Computed values

At the GFN1-xTB (tight binding) level, a carbon-for-sulfur substitution in tungstenite (WS2) (P63/mmc, no. 194) (1 in 16) (remark: doubtful: it relaxed to a cell whose proportions differ from the given one's by over 8%) shows a computed widest gap near the Fermi level of 0.237 eV and a computed gap between filled and empty levels of 0.237 eV. When undoped WS2 (P63/mmc) is measured, the band gap is 1.35 eV (indirect).
At the OFR2 level, Zr substituting for V in V2AlC MAX phase (P63/mmc) (1 in 16) (remark: doubtful: it includes the strain energy of another functional's geometry) shows a substitution energy of 0.51 eV.
At the r2SCAN+SOC level, a (001)-oriented surface of Zr4NbC4 (I4/m, no. 87) (9.3 Å film) (remark: doubtful: it includes the strain energy of another functional's geometry) shows a surface energy of 1.71 J/m².
According to DFT (PBEsol), a (110)-oriented surface of MgTiIrAl (F-43m, no. 216) (13.1 Å film) has a surface energy of 1.93 J/m².
According to DFT (r2SCAN), a (311)-oriented surface of Rh3Ga (Pm-3m, no. 221) (11.4 Å film) has a mean distance to the nearest neighbour of 2.588 Å, a distance between the film's outermost nuclei of 10.08 Å and a shortest distance between two atoms of 2.533 Å.
According to DFT (r2SCAN), a (010)-oriented surface of IrNiGe2 (Pmc21, no. 26) (11.9 Å film) has a density of states within about 0.2 eV of the Fermi level of 0.316 states/eV per atom.
According to r2SCAN+SOC, a palladium-for-iridium substitution in CaZrIr4Si4 (P4/mmm, no. 123) (1 in 12) (remark: doubtful: it includes the strain energy of another functional's geometry) has a substitution energy of 0.61 eV.
According to MEAM (force field), a (110)-oriented surface of Pd4Cu5 (I4/mmm, no. 139) (17.0 Å film) has a surface energy of 1.40 J/m².
At the DFT (PBEsol) level, TiRh2Al (I4/mmm, no. 139) shows an elastic Debye temperature of 473.1 K.
At the hybrid DFT (HSE06) level, Rh6Al6Si2Ge (R-3, no. 148) shows a computed band gap of 0.00 eV.
According to DFT (PBEsol), a (10-10)-oriented surface of CoPt3 (R-3m, no. 166) (7.8 Å film) has a density of states within about 0.2 eV of the Fermi level of 1.333 states/eV per atom, a spin polarisation near the Fermi level of -20.47 % and a largest spin moment on one atom of 2.065 μB.
At the MACE-MPA-0 (machine-learned potential) level, an oxygen-for-carbon substitution in TiTa2C2 (C2/c, no. 15) (1 in 12) shows a substitution energy of -1.98 eV.
At the DFT (r2SCAN) level, AuInSn (F-43m, no. 216) shows a lattice constant a of 6.638 Å, a density of 9.776 g/cm³, a mean distance to the nearest neighbour of 2.874 Å and a shortest distance between two atoms of 2.874 Å.
At the hybrid DFT (HSE06) level, Sc2RuPd (P4/mmm, no. 123) shows a computed band gap of 0.00 eV.
At the hybrid DFT (HSE06) level, Y3NiCu2Al3 (P31m, no. 157) shows a density of states within about 0.4 eV of the Fermi level of 0.567 states/eV per atom.
At the r2SCAN+SOC level, Ca2Cu3ZnGe4 (P-4m2, no. 115) shows a density of states within about 0.4 eV of the Fermi level of 0.308 states/eV per atom.
According to GAM, a neutral boron-on-gallium antisite in Sc2Rh5GaB2 (P4/mbm, no. 127) (40-atom cell) has a density of states within about 0.4 eV of the Fermi level of 0.333 states/eV per atom.
At the DFT (r2SCAN) level, a (100)-oriented surface of LaRh2P2 (P4/nmm, no. 129) (12.5 Å film) shows a work function of 3.87 eV.
At the MS0 level, a bromine-for-oxygen substitution in YBiO3 (R3c, no. 161) (8.33% Br) shows a net spin moment of the cell of 0.997 μB and a largest spin moment on one atom of 0.391 μB.
According to r2SCAN+rVV10, a (110)-oriented surface of MoRh3Zn2 (P4/mmm, no. 123) (8.0 Å film) has a surface energy of 2.51 J/m².
At the SOGGA level, a neutral Ge-on-Pd antisite (site 2 of 3) in Sr2Pd4Ge3Si (P-4m2) (30-atom cell) shows a density of states within about 0.4 eV of the Fermi level of 0.450 states/eV per atom.
At the DFT (PBEsol) level, a copper-for-tin substitution in SnZrCl6 (R-3, no. 148) (1 in 4) shows a net spin moment of the cell of 1 μB and a largest spin moment on one atom of 0.473 μB.
At the r2SCAN+SOC level, a (100)-oriented surface of BiSb3Te6 (Imm2, no. 44) (4.3 Å film) shows a computed band gap of 0.00 eV. Experiment gives bulk BiSb3Te6 (alloy, R-3m) a band gap of 0.17 eV (FTIR absorption edge).
At the EV93 level, the (001) surface of Rh4Co (C2/m) (11.2 Å film) shows a magnetic moment of 0.53 μB per atom.